Calculated properties

crystal, space group, system, functional, remark, result, experimental value
rhombohedral Zn5SeTe4, #160, -, PBEsol, -, volumetric mass density 5.672 g/cm^3; average nearest-neighbor distance ⟨d_NN⟩ 2.570 Å; unit cell dimension a 4.236 Å; lattice parameter c 51.79 Å; average Zn-site bond length (4 nearest neighbors) 2.593 Å, -
NiSnO2Cl2, -, "sheet, +1.5% uniaxial strain along a shortest lattice vector, other dimensions held", rSCAN, doubtful, ionization potential (IP) 4.86 eV, -
rhombohedral CuHFCl, #160, +1% isotropic strain within the (0001) plane, PBE+D3(BJ), -, unit cell dimension a 3.892 Å; volumetric mass density 2.791 g/cm^3; average nearest-neighbor distance ⟨d_NN⟩ 1.555 Å; shortest bond length from H to its first coordination sphere 0.955 Å; first-shell H bond distance (max.) 0.955 Å; ε_⊥ (normal to the (0001) plane) -0.428 %, -
rhombohedral Mg2TiGeO6, #146, -, RPBE, -, formation energy -2.45 eV/atom, -
monoclinic PdAg2Cu3Sn2, #6, -, PBE, -, formation energy -0.06 eV/atom, -
trigonal Hg2AgF3, #164, -, SCAN, doubtful: it includes the strain energy of another functional's geometry, formation energy -1.01 eV/atom, -
Rb2HI, P4/mmm, at 1 GPa, PBE0@PBE, -, computed band gap E_g 4.44 eV, -
WO3, P4/nmm, -, PBE, -, compression modulus 164 GPa, WO3 (P21/c): bulk modulus 27 GPa
monoclinic Co3Pd, #12, -1.5% isotropic strain within the (001) plane, optB88-vdW, -, density of states N(E) averaged over approximately E_F ± 0.2 eV 1.004 states/eV per atom; spin polarization around the Fermi energy -73.21 %; largest atomic spin magnetic moment 1.685 Bohr magnetons, -
rhombohedral SrSnS3, #160, -, PBEsol, -, formation energy -0.82 eV/atom, -
hexagonal aluminum diboride, #191, -, PBEsol, -, volume 8.5 A^3/atom, -
Ag2S, Cmcm, -1% biaxial strain in the (001) plane, PBEsol, -, first-shell Ag bond distance (max.) 2.610 Å; ε_⊥ (normal to the (001) plane) 1.891 %, -
CdI2-type vanadium(II) chloride, #164, -, PBEsol, not the ground state, largest atomic spin magnetic moment 2.611 Bohr magnetons, -
orthorhombic YZnIn, #74, -, RPBE, doubtful: it includes the strain energy of another functional's geometry, formation energy -0.35 eV/atom, -
orthorhombic BiPd, #36, +1.5% uniaxial strain parallel to [100], PBE, -, density of states N(E) averaged over approximately E_F ± 0.4 eV 0.471 states/eV per atom; ΔE vs. the undeformed cell 0.681 meV/atom; uniaxial normal stress (compression negative) 0.638 GPa, -
tetragonal HfVN2, #123, -, PBE, doubtful, density of states N(E) averaged over approximately E_F ± 0.2 eV 0.795 states/eV per atom; Fermi velocity averaged over the Fermi surface 4.172 10⁵ m/s, -
pyrargyrite Ag3SbS3, R3c, -2.4% biaxial strain in the (0001) plane, PW91, -, m_e* 0.45 mₑ, -
cubic samarium monosulfide, #225, +2% uniaxial strain parallel to [110], SCAN, -, density of states N(E) averaged over approximately E_F ± 0.2 eV 0.989 states/eV per atom; Fermi velocity averaged over the Fermi surface 1.648 10⁵ m/s; spin polarization around the Fermi energy 83.39 %; largest atomic spin magnetic moment 5.484 Bohr magnetons, -
Hf5ZrN6, P-6m2, -2% biaxial strain in the (0001) plane, rev-vdW-DF2, -, density of states N(E) averaged over approximately E_F ± 0.4 eV 0.271 states/eV per atom, -
Na2Fe2C2O7, P-31c, -, PBE+U, -, magnetization M 0.61 μB per atom, -
orthorhombic osmium sesquisilicide, #60, -1.5% isotropic strain within the (001) plane, PBEsol, -, m_e* 0.28 mₑ, -
monoclinic Ga3AlO6, #8, "(001) plane strained biaxially by +3%, remaining dimensions unchanged", mBJ, -, computed minimum direct band gap 4.387 eV, "Al0.5Ga1.5O3 (alloy, monoclinic beta, C2/m): band gap 5.15 eV (film, XPS energy loss onset)"
tetragonal Mo4O5, #87, -, PET-OMAD-S (machine-learned potential), doubtful: the cell's symmetry or starting geometry may have kept it from a lower structure, volume 10.7 A^3/atom, -
cubic zinc phosphide, #224, -, optB86b-vdW, doubtful, density of states N(E) averaged over approximately E_F ± 0.2 eV 0.128 states/eV per atom, -